First-principles data

rutile TiO2 by PET-OMAD-S (machine-learned potential) -> volume 10.3 Å³/atom [measured: volume 10.40 Å³/atom (diffraction)]
Ge3SiO8 (space group P2/m), -1% biaxial strain in the (100) plane by HSE06@PBE -> calculated band gap 4.44 eV
Ge3ZrHf2O9 (space group P4/mmm, no. 123) by GGA-PBE (remark: doubtful) -> electron effective mass 0.28 m_e
Mg2HgIn2Pb (space group Pm, no. 6), (010) plane strained biaxially by -1% by GGA-PBEsol (remark: doubtful) -> energy relative to the unstrained cell 1.125 meV/atom
Sc2InGaO6 (space group R3, no. 146), uniaxial strain ε = -0.75% along [11-20] by GGA-PBE -> volume 11.8 Å³/atom
CaCu5-type YCu5, (0001) plane strained biaxially by -1% by GGA-PBEsol (remark: doubtful: the average over energy may be far from the value at the Fermi level itself, and can even change the other way) -> density of states within about 0.2 eV of the Fermi level 0.534 states/eV per atom
GaAl2Sb3 (space group P3m1) by WC -> calculated band gap 0.45 eV
ZrSnS2Se2, freestanding sheet, both in-plane lattice constants changed by +1.5% by GGA-PBE -> mean distance to the nearest neighbour 2.607 Å, height between the outermost atoms 3.164 Å, shortest distance from S to its first shell of neighbours 2.507 Å, longest distance from S to its first shell of neighbours 2.903 Å